First-principles data

Crystal  Space group  System  Method  Remark  Result  lab value
BaAu  Pnma  Cu substituting for Au, 1 in 16  r2SCAN+SOC  -  density of states within about 0.4 eV of the Fermi level 0.641 states/eV per atom  -
antiperovskite Sc<sub>3</sub>InN  Pm-3m  -  MS0  -  density of states within about 0.4 eV of the Fermi level 0.459 states/eV per atom  -
Ti<sub>3</sub>Pt intermetallic  Pm-3n  point defect W<sub>Pt</sub>, 1-in-8 replacement  HSE06  -  density of states within about 0.4 eV of the Fermi level 0.907 states/eV per atom  -
B11 TiAu  P4/nmm  -  optB88-vdW  -  density of states within about 0.4 eV of the Fermi level 0.623 states/eV per atom  -
L12 Fe<sub>3</sub>Ge  -  -  optB88-vdW  -  density of states within about 0.4 eV of the Fermi level 0.934 states/eV per atom; spin polarisation near the Fermi level -52.28 %; largest spin moment on one atom 2.127 μB  ordered moment = 2.2 μB (for Fe, by magnetisation measurements)
Co<sub>2</sub>AgAl intermetallic  P-6m2  point defect Pb<sub>Ag</sub>, 1-in-9 replacement  r2SCAN  -  density of states within about 0.4 eV of the Fermi level 0.552 states/eV per atom; spin polarisation near the Fermi level -37.24 %; largest spin moment on one atom 1.552 μB  -
Ca2CuO3  Immm  Cl substituting for O (next to 2 Cu), 1 in 15  r2SCAN-L  -  density of states within about 0.4 eV of the Fermi level 0.162 states/eV per atom  -
Mo<sub>4</sub>Al<sub>4</sub>B<sub>15</sub>C  Cm  -  HSE06  -  density of states within about 0.4 eV of the Fermi level 0.225 states/eV per atom  -
TaW3S7Te  P3m1  neutral S vacancy (site 7 of 7), 36-atom cell  r2SCAN+D3(BJ)  -  density of states within about 0.4 eV of the Fermi level 0.132 states/eV per atom  -
Pt<sub>4</sub>NiCu<sub>11</sub> intermetallic  Fmmm  neutral point defect Pt<sub>Cu</sub> (site 5 of 5), simulation box of 32 atoms  r2SCAN+SOC  -  density of states within about 0.4 eV of the Fermi level 0.656 states/eV per atom  -
Co7Cu3  P3m1  Ni substituting for Co (site 7 of 7), 14.3% Ni  HSE06  doubtful: the cell isn't fully relaxed  density of states within about 0.4 eV of the Fermi level 0.377 states/eV per atom; spin polarisation near the Fermi level -39.31 %; net spin moment of the cell 12.36 μB; largest spin moment on one atom 2.130 μB  -
vanadium selenide VSe<sub>5</sub>  -  nanosheet  r2SCAN  doubtful  density of states within about 0.4 eV of the Fermi level 0.206 states/eV per atom  -